{"formula": "Y₄CoPd", "sg": "C2/c", "xc": "PBEsol", "mean atomic volume [Å3/atom]": 24.1}
{"formula": "Hf2Ni3CuAl2", "sg": "P3m1", "xc": "r²SCAN", "mean atomic volume [Å3/atom]": 14.4}
{"formula": "MnFeSi₂", "sg": "P2₁", "xc": "PBEsol", "mean atomic volume [Å3/atom]": 10.9}
{"formula": "NiFe", "sg": "P2/m", "measured": "NiFe (P4/mmm): volume 11.49 Å³/atom (diffraction)", "xc": "r²SCAN", "mean atomic volume [Å3/atom]": 11.2}
{"formula": "ordered Sr₀.₅Ca₀.₅Ir₂In₂", "sg": "Cmmm", "xc": "PBEsol", "mean atomic volume [Å3/atom]": 21.6}
{"formula": "Mg4CuZn", "sg": "I422", "xc": "PET-MAD-S 1.6 (machine-learned potential)", "mean atomic volume [Å3/atom]": 18.6}
{"formula": "anti-PbCl2-type Rb₂Te", "xc": "r²SCAN", "mean atomic volume [Å3/atom]": 46.6}
{"formula": "Ru4NiAl2Ge3", "sg": "Cm", "xc": "PBEsol", "mean atomic volume [Å3/atom]": 13.1}
{"formula": "1T-TiS₂", "measured": "volume 19.14 Å³/atom (diffraction)", "xc": "LDA", "mean atomic volume [Å3/atom]": 17.4}
{"formula": "NbPdSi", "sg": "Pnma", "xc": "PET-OMat-S (machine-learned potential)", "mean atomic volume [Å3/atom]": 15.3}
{"formula": "LaNiSnSi", "sg": "Cmcm", "xc": "PBEsol", "mean atomic volume [Å3/atom]": 20.2}
{"formula": "NbSn₂PtTe₄Se₄", "sg": "P2/m", "xc": "r²SCAN+D3(BJ)", "mean atomic volume [Å3/atom]": 27.5}
{"formula": "ordered Li₂SiSe₂.₅S₀.₅", "sg": "Cm", "xc": "PBEsol", "mean atomic volume [Å3/atom]": 22.0}
{"formula": "Cr₂Co₃Ni₃", "sg": "Fmmm", "xc": "MEAM (force field)", "mean atomic volume [Å3/atom]": 11.1}
{"formula": "ZnCu₃Sn₃SiP₈", "sg": "C2", "xc": "PET-MAD-S 1.6 (machine-learned potential)", "mean atomic volume [Å3/atom]": 20.6}
{"formula": "Ti₆C₂N", "sg": "P4₂/mnm", "xc": "r²SCAN", "mean atomic volume [Å3/atom]": 12.8}